## Al1 S1 in P-3m1
hybrid DFT (HSE06) results
calculated band gap: 2.20 eV

## Lu2AgCuTe4 in P3m1
hybrid DFT (HSE06) results
calculated band gap: 1.37 eV

## Ag1 Ce1 Cl6 Li1 in P312
hybrid DFT (HSE06) results
calculated band gap: 2.06 eV

## ZrTiO4 in Pc
hybrid DFT (HSE06) results
calculated band gap: 4.58 eV
experimental value: ZrTiO4 (alloy, Pbcn): band gap = 3.65 eV (diffuse reflectance at room temperature)

## Na6H(CN2)2F in P-3m1
hybrid DFT (HSE06) results
calculated band gap: 4.57 eV

## Rb4(N3)3I in I4/mmm
hybrid DFT (HSE06) results
calculated band gap: 5.24 eV

## Cu1 Li1 O2 in P2_1/c
r2SCAN+rVV10 results
calculated band gap: 1.01 eV

## Cd2 O8 Ti3 in C2/m
hybrid DFT (HSE06) results
calculated band gap: 4.12 eV

## Ba1 Br4 In1 K1 in I2_12_12_1
G0W0 with spin-orbit coupling results
calculated band gap: 5.20 eV

## Ac2 La1 Sb2 Y1 in P-4m2
DFT (PBEsol) results
calculated band gap: 0.00 eV

## O5 Sr3 in I4/mmm
DD-r2SCANH with spin-orbit coupling results
calculated band gap: 5.22 eV

## Cs1 K1 La2 O4 in Pm
DFT (r2SCAN) results
calculated band gap: 3.95 eV

## wurtzite BeO in P6_3mc
hybrid DFT (HSE06) results
calculated band gap: 9.58 eV
experimental value: band gap = 10.4 eV

## KCuO in Pnma
DD-r2SCANH with spin-orbit coupling results
calculated band gap: 3.74 eV

## H2 K2 Pb1 S3 in C2
DFT (r2SCAN) results
calculated band gap: 2.15 eV

## Al1 La1 Li2 in Fm-3m
DFT (r2SCAN) results
calculated band gap: 0.00 eV

## Cs1 In1 O2 in P6_3/mmc
hybrid DFT (HSE06) results
calculated band gap: 3.58 eV

## Au2 O4 Pd1 in I4_1/a
DFT (r2SCAN) results
calculated band gap: 0.27 eV

## Al1 Cs1 H4 in I4_1/amd
hybrid DFT (HSE06) results
calculated band gap: 5.32 eV

## wurtzite-stannite Cu2CdGeS4
DD-r2SCANH with spin-orbit coupling results
calculated band gap: 1.73 eV
experimental value: band gap = 2.0 eV (wurtz-stannite, 300 K, average or recommended value)

## NaGaTe2 in I-42d
DD-r2SCANH with spin-orbit coupling results
calculated band gap: 2.62 eV

## Au1 Ba1 H1 in P4/nmm
r2SCAN+rVV10 results
calculated band gap: 0.98 eV

## Lu1 Na3 O5 Ti1 in P1
hybrid DFT (HSE06) results
calculated band gap: 4.98 eV

## Cl1 Te1 Y1 in Pmmn
DFT (r2SCAN) results
calculated band gap: 1.60 eV

## Ba5H2O2I4 in P-4
r2SCAN+rVV10 results
calculated band gap: 2.64 eV

## Ba1 F4 Pb1 in R-3m
hybrid DFT (HSE06) results
calculated band gap: 6.07 eV

## MgIn2S4 in I-4
hybrid DFT (HSE06) results
calculated band gap: 3.03 eV

## Mg2SnS4 in I4/mmm
DFT (r2SCAN) results
calculated band gap: 0.00 eV
experimental value: Mg2SnS4 (orthorhombic, Pnma): band gap = 2.05 eV (approximate)

## Pb3GeO5 in P21
DFT (r2SCAN) results
calculated band gap: 2.76 eV

## S2 Sn1 Ta1 in P6_3/mmc
DFT (r2SCAN) results
calculated band gap: 0.00 eV
experimental value: band gap = 0 eV (a metal, no gap)

## Be7 F1 Nb1 O9 in P2
hybrid DFT (HSE06) results
calculated band gap: 2.58 eV

## As1 K1 Se2 in P-1
DD-r2SCANH with spin-orbit coupling results
calculated band gap: 2.27 eV